Calculated properties

Compound & Symmetry & Case & Method & Remark & Result & experiment \\
\hline
Fe$_{2}$O$_{9}$Sr$_{3}$Ti & P4/mmm, no. 123 & under uniaxial strain of +1.6% in the [110] direction & WC & - & density of states within about 0.4 eV of the Fermi energy 0.210 states/eV per atom; spin polarization around the Fermi energy -28.25 %; highest spin magnetic moment among all atomic sites 2.761 Bohr magnetons & - \\
Al$_{2}$Fe$_{9}$Ga & P-3m1, no. 164 & - & r2SCAN & - & density of states within about 0.4 eV of the Fermi energy 0.454 states/eV per atom; spin polarization around the Fermi energy -45.85 %; highest spin magnetic moment among all atomic sites 2.579 Bohr magnetons & - \\
triplatinum tetroxide (Pt$_{3}$O$_{4}$) & Pm-3n, no. 223 & under uniaxial strain of -1% in the [001] direction & PBEsol & doubtful & density of states within about 0.4 eV of the Fermi energy 0.666 states/eV per atom & - \\
C$_{6}$Ti$_{5}$V & C2/m, no. 12 & - & r2SCAN & - & density of states within about 0.4 eV of the Fermi energy 0.238 states/eV per atom & - \\
D8m pentatungsten trisilicide & - & +0.8% (110) biaxial strain & r2SCAN & - & density of states within about 0.4 eV of the Fermi energy 0.547 states/eV per atom; energy difference ΔE with respect to the unstrained lattice 3.068 meV/atom; mean in-plane stress σ$_{∥}$ (positive = tensile) 4.113 GPa & - \\
Re3Pt12Cu & P4/mmm & - & r2SCAN & - & density of states within about 0.4 eV of the Fermi energy 1.103 states/eV per atom & - \\
niobium(IV) selenide (NbSe$_{2}$) & P6$_{3}$/mmc, no. 194 & -3% (0001) biaxial strain & GFN1-xTB (tight binding) & - & density of states within about 0.4 eV of the Fermi energy 0.975 states/eV per atom; energy difference ΔE with respect to the unstrained lattice 10.42 meV/atom; mean in-plane stress σ$_{∥}$ (positive = tensile) -3.362 GPa & - \\
Ta6S & P-1 & - & PBEsol & - & density of states within about 0.4 eV of the Fermi energy 0.647 states/eV per atom; isotropic shear modulus μ (Hill approximation) 80.35 GPa; Young's modulus (Voigt–Reuss–Hill average) 214.0 GPa; Voigt-Reuss-Hill Poisson ratio ν$_{VRH}$ 0.332; polycrystalline longitudinal elastic wave velocity v$_{l}$ 4.539 km/s; transverse acoustic velocity v$_{T}$ in polycrystalline form 2.278 km/s & - \\
Ag$_{5}$AlCaGa & Cmcm, no. 63 & - & r2SCAN & - & density of states within about 0.4 eV of the Fermi energy 0.302 states/eV per atom & - \\
TaIr3 & Pmmn & - & OFR2 & - & density of states within about 0.4 eV of the Fermi energy 0.615 states/eV per atom & - \\
Sn3Pb3C4Ge2 & Pmm2 & - & TASK & - & density of states within about 0.4 eV of the Fermi energy 0.118 states/eV per atom & - \\
Ge$_{2}$LuNi$_{2}$ & I4/mmm, no. 139 & - & mBEEF & - & density of states within about 0.4 eV of the Fermi energy 0.612 states/eV per atom & - \\
Sr4Ir4Ga2SiGe & I4mm & - & vdW-DF-C09 & - & density of states within about 0.4 eV of the Fermi energy 0.473 states/eV per atom & - \\
Zr5Al3 & I4/mcm & -1.5% uniaxial strain along [001] & r2SCAN & doubtful: the average over energy may be far from the value at the Fermi level itself, and can even change the other way & density of states within about 0.4 eV of the Fermi energy 1.030 states/eV per atom & - \\
Pb$_{6}$Ru$_{4}$Y & I-42m, no. 121 & - & revTPSS & - & density of states within about 0.4 eV of the Fermi energy 0.703 states/eV per atom & - \\
L10 iron palladium & P4/mmm, no. 123 & 120° magnetic spiral & PBEsol & - & density of states within about 0.4 eV of the Fermi energy 1.450 states/eV per atom; highest spin magnetic moment among all atomic sites 2.797 Bohr magnetons; total energy with respect to the ferromagnetically initialised state 220.7 meV per Fe atom & FePd (P4/mmm): ordered moment 3.01 μB (for Fe, extrapolated from room temperature to 0 K, by neutron diffraction) \\
Ge$_{5}$Pb$_{6}$Sn$_{3}$ & Cm, no. 8 & - & PBEsol & - & density of states within about 0.4 eV of the Fermi energy 0.183 states/eV per atom & - \\
Ba5YC6 & C2/m & at 3 GPa & PBEsol & - & density of states within about 0.4 eV of the Fermi energy 1.093 states/eV per atom & - \\
La8Pt2Se2TeS3 & C2/m & -2.25% biaxial strain in the (100) plane, other dimensions held & HISS & - & density of states within about 0.4 eV of the Fermi energy 0.442 states/eV per atom; energy difference ΔE with respect to the unstrained lattice 18.45 meV/atom; mean in-plane stress σ$_{∥}$ (positive = tensile) -5.070 GPa & - \\
CoLa$_{2}$O$_{4}$ & Cmce, no. 64 & NSP calculation & TM & - & density of states within about 0.4 eV of the Fermi energy 0.335 states/eV per atom & - \\
bismuth iridate pyrochlore & - & - & PBEsol & - & density of states within about 0.4 eV of the Fermi energy 0.341 states/eV per atom & - \\
NiVO4 & C2/m & +3% uniaxial strain along [010], other dimensions held & r2SCAN+rVV10 & - & density of states within about 0.4 eV of the Fermi energy 0.198 states/eV per atom; spin polarization around the Fermi energy 90.52 %; highest spin magnetic moment among all atomic sites 0.944 Bohr magnetons & - \\
Ge$_{6}$Mo$_{2}$NbPt$_{2}$ & Cm, no. 8 & - & r2SCAN & - & density of states within about 0.4 eV of the Fermi energy 0.510 states/eV per atom & - \\
Mo$_{5}$S$_{6}$ & P-31c, no. 163 & - & PBEsol & - & density of states within about 0.4 eV of the Fermi energy 0.642 states/eV per atom & - \\